Heusler Co2VSi
functional: PBE
lattice constant a: 5.671 Å
density: 7.173 g/cm³
mean distance to the nearest neighbour: 2.455 Å
measured: a = 5.659 Å

orthorhombic GaIn2AsSb2 in Imm2
functional: PET-OMat-S (machine-learned potential)
remark: without LO-TO splitting
top optical phonon: 206 cm⁻¹